According to GFN1-xTB (tight binding), tetragonal GeSi5 [I-4m2] has a volume per atom of 22.3 A^3/atom. At the PBEsol level, monoclinic SiO2 [C2] shows a volume per atom of 17.3 A^3/atom. Experiment gives SiO2 (P3221) a volume of 12.56 Å³/atom (298 K, diffraction). According to MACE-MPA-0 (machine-learned potential), tetragonal TaTiC2 [P4/mmm] (at a pressure of 10 GPa) has a volume per atom of 10.4 A^3/atom. According to CHGNet 0.3.0 (machine-learned potential), Hg2CuTi-type Mn2CoGe has a volume per atom of 11.8 A^3/atom. At the LDA level, monoclinic AlB5N6 [Cm] shows a volume per atom of 6.5 A^3/atom. At the LDA level, monoclinic Hf2Ti2NbN5 [Cm] shows a volume per atom of 10.3 A^3/atom. According to PBEsol, trigonal Sc2AlGaN4 [P3m1] (-2.4% uniaxial strain parallel to [1-100]) has a volume per atom of 12.4 A^3/atom. At the PBE+D3(BJ) level, trigonal MgCd5Se6 [P3m1] shows a volume per atom of 28.1 A^3/atom.